Formula  Symmetry  Case  experiment  Theory  Remark  ω_max(Γ) [cm-1]
trigonal calcium zinc arsenide (CaZn2As2)  P-3m1, #164  under 2 GPa pressure  -  PBEsol  without LO-TO splitting  222
tetragonal PtAgCu2 intermetallic  I-4m2, #119  -  -  MACE-MPA-0 (machine-learned potential)  without LO-TO splitting  192
antifluorite Li2S  -  -  highest zone-centre phonon 373 cm⁻¹ (powder, Raman spectroscopy)  rev-vdW-DF2  without LO-TO splitting  382
hexagonal niobium carbide (NbC)  P-6m2, #187  keeping the NbN lattice  unstrained NbC (Fm-3m): zone-centre TO phonon 17 THz (zone-centre optical mode, TO and LO not distinguished)  PBEsol  without LO-TO splitting  589
tetragonal SiTiN2  P4/nmm, #129  -  -  PBEsol  without LO-TO splitting  758
antifluorite Rb2S  Fm-3m, #225  -  -  LDA  without LO-TO splitting  161
rock-salt PbSe  Fm-3m  -  zone-centre TO phonon 44 cm⁻¹ (NaCl type, 77 K)  PET-OMAD-S (machine-learned potential)  without LO-TO splitting  50
Sr2NCl  R-3m  -  -  PET-OMAD-S (machine-learned potential)  without LO-TO splitting  372
Si3HfCN3  P4mm  -  -  SevenNet-0 (machine-learned potential)  without LO-TO splitting  875
LaAu2B2  I4/mmm  -  -  PBEsol  without LO-TO splitting  830
galena (PbS)  Fm-3m  +3% biaxial strain in the (001) plane  unstrained PbS (Fm-3m): highest zone-centre phonon 65 cm⁻¹ (at 300 K)  PBEsol  without LO-TO splitting  76
L10 CuNi  P4/mmm, #123  -  -  PET-OMat-S (machine-learned potential)  without LO-TO splitting  281
ThCr2Si2-type Pd2BaAs2  -  -  -  PBEsol  without LO-TO splitting  182
D022 Al3Ti  -  [001] axis strained uniaxially by +0.8%  -  LDA  without LO-TO splitting  359
hcp Lu  -  -  -  PBEsol  without LO-TO splitting  127
tetragonal potassium lithium sulfide (KLiS)  P4/nmm, #129  -  -  LDA  without LO-TO splitting  422
tetragonal yttrium gallium nitride (YGaN2)  P-4m2, #115  -  -  PET-OMAD-S (machine-learned potential)  without LO-TO splitting  589
B3 BeS  -  -  -  PBEsol  without LO-TO splitting  577
O3-CoNaO2  R-3m, #166  -  highest zone-centre phonon 586 cm⁻¹ (powder, Raman scattering)  PBEsol  without LO-TO splitting  577
rhombohedral KO3Br  R3m, #160  -  -  PBEsol  without LO-TO splitting  770
tetragonal osmium oxide (OsO2)  P4_2/mnm, #136  biaxially strained by +2% in the (001) plane  unstrained OsO2 (P42/mnm): highest zone-centre phonon 726 cm⁻¹ (single crystal, polarized Raman)  PET-OMAD-S (machine-learned potential)  without LO-TO splitting  661
cubic MoNiAl2 intermetallic  Fm-3m, #225  -  -  PET-OMAD-S (machine-learned potential)  without LO-TO splitting  326
trigonal tantalum niobium silicide (TaNbSi)  P3m1, #156  -  -  PBEsol  without LO-TO splitting  423
delafossite AlCuO2  R-3m, #166  -  highest zone-centre phonon 767 cm⁻¹ (delafossite, powder, Raman spectroscopy)  PBEsol  without LO-TO splitting  756
orthorhombic ordered Ti0.5Hf0.5Si0.5Ge0.5  Cmm2, #35  -  -  PET-OMAD-S (machine-learned potential)  without LO-TO splitting  358
AlB2-type ScB2  -  under 10 GPa pressure  -  PET-OMAD-S (machine-learned potential)  without LO-TO splitting  824
iron pyrite (FeS2)  -  under 20 GPa pressure  FeS2 (pyrite, cubic, Pa-3) at ambient pressure: highest zone-centre phonon 430 cm⁻¹ (single crystal, 300 K, micro-Raman)  PBEsol  without LO-TO splitting  501
cubic hafnium nickel germanide (HfNiGe)  F-43m, #216  -  -  vdW-DF-cx  without LO-TO splitting  240
hexagonal titanium tungsten nitride (TiWN2)  P-6m2, #187  -  -  PET-OMat-S (machine-learned potential)  without LO-TO splitting  620
beta-SrSi2  I41/amd  -  -  PBEsol  without LO-TO splitting  436
delafossite CuInO2  R-3m  -  highest zone-centre phonon 678 cm⁻¹ (3-layer polytype, powder, Raman)  PBEsol  without LO-TO splitting  656
alpha-Sn  -  [111] axis strained uniaxially by +1%  Sn (diamond cubic (alpha-Sn), Fd-3m): highest zone-centre phonon 198 cm⁻¹ (film, 300 K, Raman spectroscopy)  PBE  without LO-TO splitting  180